First-principles data

Task: estimate the r²SCAN result for the (211) surface of ZnAl8As9 [I-4m2].
Answer: surface energy 0.88 J/m²

Q: What does GGA-PBE give for the Cu Σ5(210) STGB with B segregation?
A: The interfacial work of separation is 2.67 J/m², the grain boundary segregation energy is -1.32 eV per solute, the segregation energy ΔE$_{seg}$ for the least favourably bound solute atom is -1.32 eV and the e$_{GB}$ is 0.416 Å.

Task: estimate the r²SCAN result for MgRhZn$_2$ [I4/mmm].
Answer: heat of formation -0.40 eV/atom

Task: estimate the r²SCAN result for CaLuRh$_2$ [Fm$\bar{3}$m].
Answer: heat of formation -0.67 eV/atom

Task: estimate the HSE result for cesium pertechnetate [Pnma].
Answer: calculated band-gap energy 5.09 eV

Task: estimate the PBEsol result for GaN: GaN with 1 In, 2 N and 1 Si added, and 2 Ga removed, in charge state +1, structure fcb31e.
Answer: E − E$_{initial}$ -0.43 eV

Task: estimate the r2SCAN+rVV10 result for a (210) slab of Ba$_3$NPo [Pm$\bar{3}$m].
Answer: surface energy 0.38 J/m²

Task: estimate the HSE06, with the vacuum from r2SCAN+rVV10 result for a (110) slab of zinc telluride [F$\bar{4}$3m].
Answer: ionization energy I from DFT-HSE06 5.63 eV and electron affinity χ calculated with HSE06 3.31 eV
Experimentally, it has an ionisation energy of 5.76 eV ((110) face). Experimentally, ZnTe (F-43m) has an electron affinity of 3.5 eV (300 K).